Simulation summary

DFT-PBE gives orthorhombic NiCu₂Al₃ [Fmm2] a volume per atom of 14.9 A^3/atom.
DFT-r2SCAN predicts that monoclinic TaW [P2/m] (-0.5% uniaxial strain parallel to [100]) has a volume per atom of 16.8 A^3/atom.
DFT-PBE predicts that cubic SnO [F4̄3m] has a volume per atom of 20.4 A^3/atom. In experiments on SnO (P4/nmm), the volume is 18.13 Å³/atom (296 K, diffraction).
PBE+rVV10L+U gives tetragonal BiCoO₃ [P4mm] (5 GPa) a volume per atom of 10.9 A^3/atom.